Simulation summary

[r2SCAN+rVV10] beta-indium monoselenide, freestanding sheet, 2 ML: conduction band minimum below the vacuum level = 4.52 eV; vs lab value: InSe (layered, R3m): electron affinity = 4.45 eV (few layers)
[PBE] copper indium oxide (CuInO2) (P3m1, no. 156), (11-20)-oriented surface, 5.2 Å thick: conduction band minimum below the vacuum level = 4.64 eV
[HSE06@PBE] low quartz (silica), (0001)-oriented surface, 5.5 Å thick: conduction band minimum below the vacuum level = 4.21 eV; vs lab value: SiO2 (phase not stated): electron affinity = 0.9 eV
[LAK] Y2Si2O7, (110) film, about 11 Å thick: conduction band minimum below the vacuum level = 2.06 eV
[PBEsol+D3] BiSbSe2Te (R-3m, no. 166), freestanding sheet, 1L: conduction band minimum below the vacuum level = 4.80 eV
[rev-vdW-DF2] beta-silicon nitride(0001) surface, 7.3 Å thick: conduction band minimum below the vacuum level = 4.16 eV; vs lab value: Si3N4 (amorphous): electron affinity = 2.1 eV
[HSE06] Bi2Sb2SeTe5 (Cm, no. 8), freestanding sheet, 2 ML (remark: doubtful): conduction band minimum below the vacuum level = 4.35 eV
[SCAN] SiGe(0001) surface (P-6m2, no. 187), hydrogen-terminated film, 12.9 Å thick: conduction band minimum below the vacuum level = 3.66 eV
[LDA] WSeTe (P-3m1, no. 164), freestanding sheet, 4 ML: conduction band minimum below the vacuum level = 3.72 eV
[HSE06@PBE] SnSb2Te4, sheet: conduction band minimum below the vacuum level = 4.12 eV
[PBE+D3(BJ)] SbGaSe2Te (R3m, no. 160), freestanding sheet, 1L (remark: doubtful): conduction band minimum below the vacuum level = 4.31 eV
[HSE06] HfSSe, freestanding sheet (remark: doubtful): conduction band minimum below the vacuum level = 4.75 eV
[HSE06@PBE] InAlO3(11-20) surface (R3c, no. 161), 7.7 Å thick: conduction band minimum below the vacuum level = 4.51 eV
[PBEsol] GeSiO4(001) surface (P2_1/c, no. 14), 9.4 Å thick: conduction band minimum below the vacuum level = 4.58 eV
[PBE] GaAl2As3(100) surface (Imm2, no. 44), 8.0 Å thick: conduction band minimum below the vacuum level = 4.15 eV
[PBE] diamond-cubic germanium(110) surface, hydrogen-terminated film, 6.1 Å thick: conduction band minimum below the vacuum level = 3.54 eV